We ran r2SCAN on CoSn-type RhPb and found that its volume is 21.0 Å^3/atom. As measured, it has a volume of 20.61 Å³/atom (diffraction).
When LaWO₄Cl (P2₁/c) is calculated with r2SCAN, the volume is 16.2 Å^3/atom.
We ran HSE06+D3 on Bi₇Cu₈Au(P₂Se₆)₈ (C2) and found that its volume is 23.2 Å^3/atom.
When olivine-type Mg₂SnS₄ is calculated with r2SCAN, the volume is 21.8 Å^3/atom.
We ran HSE06 on La₄O₄TeS (P3̄m1) and found that its volume is 21.0 Å^3/atom.
When K3YIr2Te6 (C2/m) is calculated with r2SCAN+rVV10, the volume is 30.1 Å^3/atom.
We ran r2SCAN on LaTiF₇ (P2₁) and found that its volume is 15.8 Å^3/atom.
When Ni3Pt7B (Amm2) is calculated with r2SCAN, the volume is 13.4 Å^3/atom.
When Ba₄InC₆H₄ (P3̄m1) is calculated with r2SCAN+rVV10, the volume is 19.3 Å^3/atom.
We ran HSE06+D3 on BiTi6S13Cl (R3) and found that its volume is 21.3 Å^3/atom.
We ran r2SCAN+rVV10 on LiGeO₂F (Pnma) and found that its volume is 8.8 Å^3/atom.
When AuInTe₂ (P4̄m2) is calculated with r2SCAN, the volume is 33.4 Å^3/atom.
When RhAu₂Al₂ (I4/mmm) is calculated with r2SCAN, the volume is 15.1 Å^3/atom.
We ran r2SCAN on K₂CuNbOTe₃ (P2₁/c) and found that its volume is 31.3 Å^3/atom.
When Ag₂Ta₃Se₆ (Cmc2₁) (no spin) is calculated with r2SCAN, the volume is 22.0 Å^3/atom.
When Lu₇Pt₁₆Cu₈Be (Imm2) is calculated with r2SCAN, the volume is 15.7 Å^3/atom.